| Formula | Space group | Case | Theory | Result | experimental value |
|---|---|---|---|---|---|
| Sr5Te4Se | I4/mmm | at 300 K | r²SCAN+rVV10 | third-order force as a percentage of the second-order force for classical thermal displacements 18; percent of heat-carrying phonon scattering due to four-phonon processes 17; wave-like tunneling share of κL in percent 4 | - |
| CsAlSiO4 | Pna21 | - | r²SCAN | pressure derivative of the highest mode frequency 7.7 cm-1/GPa; −d ln ω_max/d ln V 0.33; minimum mode Grüneisen parameter γ_min (ω ≥ 50 cm-1) -1.3; bulk modulus 49 GPa | bulk modulus 42 GPa (293 K, synchrotron powder diffraction to 10 GPa) |